Simulation summary

We ran revPBE+D3(BJ) on the (110) surface of zinc-blende AlAs [F-43m] (4.0 Å film) and found that its calculated band gap is 1.78 eV. In experiments on bulk AlAs (F-43m), the band gap is 2.23 eV (4 K). We ran GW (G0W0 from PBE) on rhombohedral K4HgAsP [R3m, #160] and found that its calculated band gap is 1.71 eV.